DFT results

crystal & symmetry & case & theory & remark & result & measured \\
\hline
Mo3ZnLa2O10 & I-4m2 & - & TPSS & - & calculated electronic band gap 0.0 eV & - \\
GaIn2ScO6 & R3 & -1% uniaxial strain along [1-100] & GGA-PBE & - & average electron effective mass 0.29 m_e & - \\
ZnZrH6 & R-3m & at 20 GPa & GGA-PBEsol & doubtful & DOS within ~0.2 eV of EF 0.066 states/eV per atom & - \\
ordered NbW0.5Mo0.5Se4 & Imm2 & -4.5% biaxial strain in the (010) plane & PBE+D3(BJ) & - & strain-induced change in total energy 59.38 meV per atom; average in-plane stress (tensile positive) -10.73 GPa & - \\
W2AlNi & Pmm2 & at 8 GPa & GGA-PBE & - & atomic volume 14 A^3/atom & - \\
Mg2RbAsSe & I-4m2 & - & GGA-PBE & - & stiffness matrix element C11 46.73 GPa; stiffness matrix element C12 24.72 GPa; stiffness matrix element C13 13.46 GPa; stiffness matrix element C33 61.92 GPa; stiffness matrix element C44 -2.06 GPa & - \\
cubic double perovskite TaPb2ScO6 & - & - & GGA-PBEsol & - & atomic volume 13 A^3/atom & - \\
3R-InCuO2 & - & +1% biaxial strain in the (10-10) plane & GGA-PBEsol & - & lowest zone-centre optic mode frequency (negative when imaginary) 125.1 cm-1 & - \\
In2ScYN4 & Cm & - & DFT-LDA & - & average electron effective mass 0.17 m_e & - \\
Cd2SbTaAs4 & Pmm2 & - & MACE-MPA-0 (machine-learned potential) & - & modulus of rigidity (Hill average) 7.32 GPa; Hill-averaged Young's modulus 20.96 GPa; Poisson's ratio (Voigt–Reuss–Hill average) 0.431; longitudinal wave velocity of the polycrystalline aggregate 3.179 km/s; speed of sound (shear waves, polycrystal) 1.107 km/s; Debye temperature ΘD from the average sound velocity 122.3 K & - \\
ordered GaTe0.5Se0.5 & P63mc & -1.5% biaxial strain in the (0001) plane & r2SCAN+rVV10 & - & lowest zone-centre optic mode frequency (negative when imaginary) 17.17 cm-1 & - \\
4H-Ge & - & +2% biaxial strain in the (0001) plane, other dimensions held & HSE & doubtful: the step to a band edge, which was taken from another method's bands, may not hold here & calculated electronic band gap 0.0 eV & - \\
WSSe & P-3m1 & - & GFN1-xTB (tight binding) & - & atomic volume 18 A^3/atom & - \\
AlBiSc2O6 & R3 & - & SevenNet-0 (machine-learned potential) & - & lowest zone-centre optic mode frequency (negative when imaginary) 106.6 cm-1 & - \\
Al8P3As5 & Cm & Cm order with 33% unlike pairs & GGA-PBE & - & atomic volume 22 A^3/atom & - \\
Co3CdMg2O6 & P3m1 & - & GGA-PBE & - & DOS within ~0.4 eV of EF 0.679 states/eV per atom; spin polarisation of the electronic states near the Fermi level -90.99 %; highest spin moment of any atom 2.598 μB & - \\
wolframite WNiO4 & - & -0.75% biaxial strain in the (001) plane & PW91 & - & harmonic average of the effective mass of holes over crystal directions 2.312 m_e; highest spin moment of any atom 1.546 μB & WNiO4 (P2/c): ordered moment = 2.25 μB (for Ni, by neutron diffraction, on a single crystal) \\
SnPSe3 & P21/c & -3% uniaxial strain along [100] & GGA-PBE & - & atomic volume 27 A^3/atom & unstrained SnPSe3 (P21/c): volume = 25.25 Å³/atom (diffraction) \\
Ni4TiAs2 & P42/mnm & +3% uniaxial strain along [110] & GGA-PBEsol & - & atomic volume 13 A^3/atom & - \\
HfN & P63mc & - & WC & - & DOS within ~0.2 eV of EF 0.673 states/eV per atom; mean carrier speed at the Fermi energy 4.265 10⁵ m/s & - \\
CsCl-type RuZr & - & - & GGA-PBE & - & density 9.135 g/cc; mean nearest-neighbour distance 2.832 Å; lattice parameter a 3.270 Å; Zr-site bond length averaged over the 8 nearest neighbours 2.832 Å & a = 3.253 Å (diffraction) \\
SiC & R-3m & +0.8% uniaxial strain along [11-20] & GGA-PBE & - & strain-induced change in total energy 0.951 meV per atom; σ_uniaxial (tensile > 0) 3.407 GPa & - \\
Mg3CTe & Pm-3m & -1.2% biaxial strain in the (001) plane & HSE06@PBE & - & calculated electronic band gap 1.3 eV & - \\
Co2Rh & P-3m1 & - & vdW-DF-cx & - & calculated electronic band gap 0.0 eV & - \\
Mo3W4 & Fmm2 & +1% uniaxial strain along [010] & PET-MAD-S 1.6 (machine-learned potential) & - & atomic volume 16 A^3/atom & - \\
α-Ga4GeO8 & - & -1% biaxial strain in the (010) plane & PBE+D3 & - & harmonic average of the effective mass of holes over crystal directions 3.140 m_e & - \\
SnSi5Ge6 & P-4m2 & - & GGA-PBE & - & calculated electronic band gap 0.4 eV & - \\
ordered SnS0.25Se0.25Te0.5 & P2/m & -1.5% biaxial strain in the (001) plane & PET-OMAD-S (machine-learned potential) & - & strain-induced change in total energy 1.670 meV per atom; average in-plane stress (tensile positive) -0.700 GPa & - \\
Pb2Si3CGe4 & R3m & - & GGA-PBEsol & - & density 5.951 g/cc; mean nearest-neighbour distance 2.327 Å; lattice parameter a 3.927 Å; unit-cell parameter c 50.21 Å; Pb-site bond length averaged over the 4 nearest neighbours 2.651 Å & - \\
ordered InP0.5As0.5 & R3m & +2.4% biaxial strain in the (0001) plane, other dimensions held & GFN1-xTB (tight binding) & - & strain-induced change in total energy 12.70 meV per atom; average in-plane stress (tensile positive) 2.944 GPa & - \\
Ta & Im-3m & +2.25% shear strain between [110] and [001] & GGA-PBE & - & DOS within ~0.2 eV of EF 1.358 states/eV per atom; mean carrier speed at the Fermi energy 5.828 10⁵ m/s; strain-induced change in total energy 2.098 meV per atom; stress in shear 1.733 GPa & - \\
Ge3Ga2Te6 & R3m & - & vdW-DF-cx & - & formation energy -0.2 eV per atom & - \\